DFT results

TPSS gives tetragonal Pt3W (space group #123) a DOS within ~0.2 eV of E_F of 0.736 states/eV per atom and an average Fermi velocity of 5.437 10⁵ m/s.

WC gives trigonal VTaHf5C3 (space group #156) (pressure: 4.5 GPa) a DOS within ~0.2 eV of E_F of 0.617 states/eV per atom, a DOS spin polarization near E_F of 3.30 % and a highest spin moment of any atom of 0.938 μ_B.

HISS gives monoclinic Cu5AgNi2 (space group #12) (-1% equibiaxial strain in (010)) a DOS within ~0.2 eV of E_F of 0.213 states/eV per atom, a DOS spin polarization near E_F of -11.67 % and a highest spin moment of any atom of 0.946 μ_B.

PBEsol gives orthorhombic La5PAs4 (space group #71) a DOS within ~0.2 eV of E_F of 0.117 states/eV per atom.

rSCAN gives rhombohedral Sn3Ge5 (space group #160) a DOS within ~0.2 eV of E_F of 0.090 states/eV per atom.

PBEsol gives orthorhombic NiPd3Fe3Mn (space group #25) a DOS within ~0.2 eV of E_F of 0.696 states/eV per atom, a DOS spin polarization near E_F of -54.31 % and a highest spin moment of any atom of 3.420 μ_B.

r2SCAN gives Co2PdSi2 (space group P4/mbm) (+1.2% biaxial strain in the (100) plane) a DOS within ~0.2 eV of E_F of 0.527 states/eV per atom, an E_strain of 3.942 meV per atom and an average in-plane normal stress (+ tensile, − compressive) of 4.482 GPa.

WC predicts that rhombohedral CuCo3VTa (space group #160) has a DOS within ~0.2 eV of E_F of 1.263 states/eV per atom.

Experiment gives FePt (P4/mmm) an ordered moment of 2.8 μB (for Fe, by neutron diffraction, on a bulk sample). Experiment gives FePt (L1_0, P4/mmm) a magnetic anisotropy constant of 6.6 MJ/m³ (uniaxial Ku). PBEsol predicts that L10 iron platinum has a DOS within ~0.2 eV of E_F of 0.643 states/eV per atom, an average Fermi velocity of 5.045 10⁵ m/s, a DOS spin polarization near E_F of -35.21 %, a highest spin moment of any atom of 2.857 μ_B, a magnetocrystalline anisotropy K per atom (K > 0 for an easy axis) of 1.464 meV per atom and a magnetocrystalline anisotropy constant K (K > 0 for an easy axis) of 17.49 MJ/m³.

r2SCAN gives orthorhombic CoFe3 (space group #71) ((010) plane strained biaxially by +4.5%, remaining dimensions unchanged) a DOS within ~0.2 eV of E_F of 0.405 states/eV per atom, an average Fermi velocity of 5.275 10⁵ m/s, a DOS spin polarization near E_F of -32.52 %, a highest spin moment of any atom of 2.995 μ_B, an E_strain of 53.86 meV per atom and an average in-plane normal stress (+ tensile, − compressive) of 14.92 GPa.

HSE06 predicts that tetragonal CuCaAsF (space group #129) (uniaxial strain ε = -1% along [100]) has a DOS within ~0.2 eV of E_F of 0.174 states/eV per atom, an E_strain of 0.366 meV per atom and a σ (uniaxial, tension positive) of -0.521 GPa.

r2SCAN gives tetragonal NiNb5 (space group #123) a DOS within ~0.2 eV of E_F of 1.152 states/eV per atom.

r2SCAN+rVV10 gives Zr2PbB (space group R-3m) (on the lattice of Zr2GaB) a DOS within ~0.2 eV of E_F of 0.331 states/eV per atom.

TM gives monoclinic antimony phosphide (space group #12) (pressure: 1 GPa) a DOS within ~0.2 eV of E_F of 0.216 states/eV per atom and an average Fermi velocity of 10.14 10⁵ m/s.

AM05 predicts that tetragonal GaInCr8 (space group #83) has a DOS within ~0.2 eV of E_F of 0.290 states/eV per atom and a highest spin moment of any atom of 1.126 μ_B.

r2SCAN predicts that GdCuIn (space group P-62m) has a DOS within ~0.2 eV of E_F of 0.465 states/eV per atom, a DOS spin polarization near E_F of -4.13 % and a highest spin moment of any atom of 6.887 μ_B.

r2SCAN predicts that orthorhombic Al4NiPt2Co (space group #65) has a DOS within ~0.2 eV of E_F of 0.430 states/eV per atom.

PBEsol predicts that tetragonal Al3Co3MoTi (space group #115) has a DOS within ~0.2 eV of E_F of 0.699 states/eV per atom.

PBEsol gives CoIrNi4Zn2C2 (space group I4/mmm) a DOS within ~0.2 eV of E_F of 0.636 states/eV per atom, a VRH shear modulus G of 92.15 GPa, an E_Hill of 244.7 GPa, an elastic constant C11 of 328.1 GPa, an elastic constant C12 of 211.4 GPa and an elastic constant C13 of 135.9 GPa.

SCAN predicts that orthorhombic CoRu3Zr2Si2Ge (space group #38) has a DOS within ~0.2 eV of E_F of 0.534 states/eV per atom.

HSE06 predicts that ZnBi2 (space group P-3m1) (+5.4% shear strain between [1-100] and [0001]) (remark: doubtful: the cells may differ in a second way, such as a distortion that only some of them made, so their differences needn't come from the stated change) has a DOS within ~0.2 eV of E_F of 0.308 states/eV per atom.

r2SCAN+SOC gives monoclinic yttrium dicarbide (space group #12) a DOS within ~0.2 eV of E_F of 0.098 states/eV per atom.

r2SCAN+D3(BJ) predicts that Ta2PdS6 (space group C2/m) (-1.5% biaxial strain in the (001) plane) has a DOS within ~0.2 eV of E_F of 0.115 states/eV per atom, an E_strain of 3.674 meV per atom and an average in-plane normal stress (+ tensile, − compressive) of -2.011 GPa.

Experimentally, unstrained AuTi (orthorhombic Pmma) has an ordered moment of 0.15 μB (for Ti, neutron diffraction). PBEsol gives B19 AuTi (space group #51) (uniaxial ε_[010] = +1.5%, ε_⊥ = 0) a DOS within ~0.2 eV of E_F of 0.986 states/eV per atom, an average Fermi velocity of 3.024 10⁵ m/s, a DOS spin polarization near E_F of 10.21 %, a highest spin moment of any atom of 0.461 μ_B, an E_strain of 1.843 meV per atom and a σ (uniaxial, tension positive) of 2.443 GPa.